Simulation summary

| Compound | Space group | Case | experiment | Functional | Volume [Å³ per atom] |
|---|---|---|---|---|---|
| ordered Ga0.4Al0.6P | Cm | +1.5% axial strain in the [100] direction | - | rSCAN | 20.7 |
| NbOBrI2 | C2/m | 2 GPa | - | SevenNet-l3i5+D3(BJ) (machine-learned potential) | 26.5 |
| Ba2GeO2S2 | P21/m | - | - | PBEsol | 21.7 |
| K6Na6BiAs3 | Cm | - | - | r2SCAN | 32.1 |
| As4Se2S3 | C2/c | -1.2% axial strain in the [100] direction | - | r²SCAN+D3(BJ) | 25.3 |
| Au3Cu2 | P-3m1 | +1.2% axial strain in the [11-20] direction | - | MACE-MPA-0 (machine-learned potential) | 17.0 |
| Hf8V | I4/mmm | - | - | PBEsol | 20.4 |
| Cu4ZrSnO6 | Cm | - | - | r2SCAN | 12.7 |
| NiPt4Ag3 | P3m1 | - | - | PBEsol | 15.1 |
| Ge2TeS3 | C2 | +1% uniaxial strain along [010] | - | revTPSS | 25.4 |
| IF5 (iodine pentafluoride) | Cmc2_1 | 3 GPa | IF5 (C2/c) at ambient pressure: volume = 15.91 Å³/atom (diffraction) | r²SCAN+D3(BJ) | 13.8 |
| Mo3B4 | Immm | - | - | HISS+SOC | 9.4 |
| Ba2HfZrF12 | C222 | +1.5% biaxial strain in the (100) plane | - | HSE06 | 15.4 |
| Zr3Co2Cu3 | P-62m | - | - | PET-MAD-S 1.6 (machine-learned potential) | 15.5 |
| Ni6In2SnSb | Pmm2 | - | - | r2SCAN | 15.4 |
| GaAl2P3 | P3m1 | - | - | GFN1-xTB (tight binding) | 21.8 |
| LiRhSi2O6 | R3 | - | - | CHGNet 0.3.0 (machine-learned potential) | 8.6 |
| Ti5Mo4Al | P4/mmm | - | - | r²SCAN+SOC | 15.9 |
| Ge2Bi2Se5 | Cm | - | - | PBEsol | 26.4 |
| Cu2WCl6 | R3 | - | - | rev-vdW-DF2 | 21.7 |
| InAl2P2Sb | Imm2 | - | - | r2SCAN | 24.8 |
| Nb2Rh2In | I4/mmm | - | - | PBEsol | 16.5 |
| TiSi (titanium monosilicide) | Pm-3m | - | - | SevenNet-l3i5 (machine-learned potential) | 14.9 |
| CuAgHgSiSe2Te2 | C2 | - | - | r2SCAN | 26.9 |
| MgV2Se4 | Fd-3m | - | - | PBEsol | 21.6 |
| C12H8Br2AgN4 | P-1 | - | - | r²SCAN+D3(BJ) | 12.3 |
| C28H16N2 | C2/c | 1.5 GPa | C28H16N2 (C2/c) at ambient pressure: volume = 10.38 Å³/atom (190 K, diffraction) | r²SCAN+D4 | 9.1 |
| In4Al3Sb7 | R3m | biaxially strained by +3% in the (0001) plane | - | MACE-MPA-0 (machine-learned potential) | 34.8 |
| CsIn3 | I-4m2 | -0.5% axial strain in the [001] direction | unstrained CsIn3 (I-4m2): volume = 34.77 Å³/atom (diffraction) | PET-OMAD-S (machine-learned potential) | 34.5 |
| SrAg2AuGa4 | I4/mmm | +3.6% uniaxial strain along [001] | - | r2SCAN | 21.0 |
| NbSi2 | Cmcm | - | NbSi2 (P6222): volume = 14.60 Å³/atom (diffraction) | r2SCAN | 15.0 |
| In2Te5(II) | C2/c | - | volume = 35.19 Å³/atom (diffraction) | rVV10 | 35.9 |